Simulation summary

hybrid DFT (HSE06) run on BiIn2Ni4SbTi4 (I-4, No. 82), -0.5% biaxial strain in the (001) plane finished: atomic volume = 17 Å³ per atom
optPBE-vdW run on TiNbP2 (R3m) finished: atomic volume = 16 Å³ per atom
DFT-PBEsol run on AgAl (P4/nmm, No. 129) finished: atomic volume = 16 Å³ per atom; vs experiment: AgAl (R-3m): volume = 17.18 Å³/atom (diffraction)
PET-OMAD-S (machine-learned potential) run on ruthenium diboride (RuB2) (Pmmn, No. 59) finished: atomic volume = 9 Å³ per atom; vs experiment: volume = 8.97 Å³/atom (diffraction)
PET-OMAD-S (machine-learned potential) run on O2RbSc (R-3m, No. 166) finished: atomic volume = 14 Å³ per atom; vs experiment: O2RbSc (P63/mmc): volume = 14.63 Å³/atom (diffraction)
PET-OMat-S (machine-learned potential) run on AlB3Sb4 (Cm) finished: atomic volume = 21 Å³ per atom
DFT (LDA) run on CaCdF2H2O2 (Pm, No. 6) finished: atomic volume = 11 Å³ per atom
HSE12s run on CrMo2O6V (R3, No. 146), at 2 GPa finished: atomic volume = 9 Å³ per atom
vdW-DF2 run on CsGa2RbS4 (C2, No. 5) finished: atomic volume = 32 Å³ per atom
r2SCAN50 run on Hg2S2Se3Zn3 (R3m, No. 160) finished: atomic volume = 24 Å³ per atom
DFT (r2SCAN) run on Hf6N2O (P-31m) finished: atomic volume = 15 Å³ per atom
r2SCAN+SOC run on Cd4HgS5 (I-4m2, No. 119) finished: atomic volume = 25 Å³ per atom
MS-PBEl run on chalcopyrite BCuS2, +2% biaxial strain in the (110) plane finished: atomic volume = 15 Å³ per atom
GFN1-xTB (tight binding) run on Al3In2P4Sb (R3m, No. 160), -1% biaxial strain in the (11-20) plane finished: atomic volume = 23 Å³ per atom
PET-MAD-S 1.6 (machine-learned potential) run on ZnCdAt4 (P2221) finished: atomic volume = 42 Å³ per atom
rVV10 run on HfSSe (P3m1, No. 156), -0.8% biaxial strain in the (0001) plane finished: atomic volume = 24 Å³ per atom
rev-vdW-DF2 run on zinc silicon nitride (ZnSiN2) (R3m, No. 160), -1.5% biaxial strain in the (10-10) plane finished: atomic volume = 10 Å³ per atom
BEEF-vdW run on Au2BiGe2Sb (Pm, No. 6) finished: atomic volume = 24 Å³ per atom
DFT-PBEsol run on Cd3Mg3S2Se4 (P3m1, No. 156) finished: atomic volume = 26 Å³ per atom
SOGGA run on C2Nb2Zr (Immm, No. 71) finished: atomic volume = 14 Å³ per atom
PET-OMat-S (machine-learned potential) run on Ir4Sb4Se3Te (R3, No. 146) finished: atomic volume = 21 Å³ per atom
DFT (LDA) run on Zr2ZnIn (I4/mmm) finished: atomic volume = 19 Å³ per atom
hybrid DFT (HSE06) run on AsAuPt6 (Fm-3m, No. 225) finished: atomic volume = 16 Å³ per atom
hybrid DFT (HSE06) run on Pt5SSc (P4/mmm, No. 123) finished: atomic volume = 16 Å³ per atom